Computed values

Li2TeO4 (P4_122, tetragonal) by DFT-r2SCAN => magnetic moment per atom 0.00 μB per atom
Zn2Ti3O8 (P4_332, cubic) by r2SCAN (on a learned potential's structures, which DFT didn't relax again where its forces were small, with any size correction from that potential's own relaxations) => Em(V_O) along the lowest-barrier path 0.79 eV
ScW2Mo (P4/nmm, tetragonal) by DFT-r2SCAN => formation enthalpy 0.07 eV per atom
Ca3Ga3SbSi2O14 (10-10) surface (P321, trigonal) by DFT-r2SCAN => surface formation energy 1.06 J m⁻²
NiTl3 (P4_2/mnm, tetragonal) by DFT-r2SCAN => shear modulus 13 GPa, Young's modulus (Y) 35 GPa
Zr4O5N2 (C2/m, monoclinic) by DFT-PBEsol => formation enthalpy -2.86 eV per atom
TlAg3CdTiO6 (P-6c2, hexagonal) by DFT-HSE06 => atomic volume 14.7 Å^3/atom
NdOI (P4/nmm) by r2SCAN+rVV10 => shear modulus 24 GPa, Young's modulus (Y) 59 GPa
TlScS2 (R-3m, rhombohedral) by DFT-HSE06 => computed smallest direct gap 2.56 eV, computed band gap including spin-orbit coupling 1.16 eV [lab value: TlScS2 (P63/mmc): band gap = 1.51 eV (optical)]
CsZrTe2 (R-3m) by r2SCAN+rVV10 (remark: the magnetic order is undecided) => magnetic moment per atom 0.12 μB per atom
Rb4Sr2ZrNbO7N (Pc, monoclinic) by r2SCAN+rVV10 => atomic volume 16.9 Å^3/atom
Nb2Mo3O14 (Imm2, orthorhombic) by DFT-HSE06 => computed smallest direct gap 3.03 eV
Cs2La2ThTi2O10 (I4/mmm, tetragonal) by DFT-r2SCAN => bulk modulus 71 GPa
Os3Ir2ZnSi4 (R-3m, rhombohedral) by DFT-r2SCAN => atomic volume 12.8 Å^3/atom
CuInTe2 (P4_12_12, tetragonal) by r2SCAN+rVV10 => magnetic moment per atom 0.00 μB per atom
CsSc16Te20 (P-6m2) by DFT-PBEsol => bulk modulus 22 GPa